Computed values

compound & space group & system & functional & remark & work function [eV] & measured \\
\hline
TiMo & Cmmm & (010) surface, 9.2 Å film & r2SCAN meta-GGA & - & 4.78 & - \\
orthorhombic FeNiB$_{2}$ (010) surface & Pmn2$_{1}$ & thickness t = 20.8 Å & r2SCAN meta-GGA & doubtful & 4.39 & - \\
TiGeSi & - & (001) slab, ca. 9 Å thick, in the ordered crystal's own setting & BLYP & - & 3.51 & - \\
rock-salt PbTe & Fm-3m & (110) surface, 6.8 Å film & DFT (PBEsol) & - & 4.48 & PbTe (cubic, Fm-3m): work function 5 eV (298 K) \\
white tin (tin) & - & (101) surface plane, thickness t = 14.2 Å & WC & - & 4.03 & Sn (I41/amd): work function 4.39 eV (approximate, photoelectric threshold) \\
CuPt-ordered InGaSb$_{2}$ (11$\bar{2}$0) surface & - & thickness t = 6.6 Å & DFT (PBE) & - & 4.55 & - \\
NbSe2 & P63/mmc & sheet, 4 layers & DFT-LDA & - & 5.88 & NbSe2 (P63/mmc): work function 5.9 eV \\
tetragonal TaAg (001) surface & P4/nmm & thickness t = 18.1 Å & r2SCAN+rVV10 & - & 4.77 & - \\
monoclinic MnNiCl$_{2}$I$_{2}$ & Cm & two-dimensional (2D) nanosheet, N = 2 layers & rev-vdW-DF2 & doubtful & 5.80 & - \\
Ta3CrSe8 & - & As substituting for Se (site 3 of 4) in a sheet, 1 in 24 & DFT-LDA & - & 5.10 & - \\
MoAl2 & Cmmm & (010) surface, 6.1 Å film & DFT-LDA & - & 4.54 & - \\
CsCl-type HfCo (110) surface & - & thickness t = 11.0 Å & DFT (PBE) & not the ground state; doubtful & 4.04 & - \\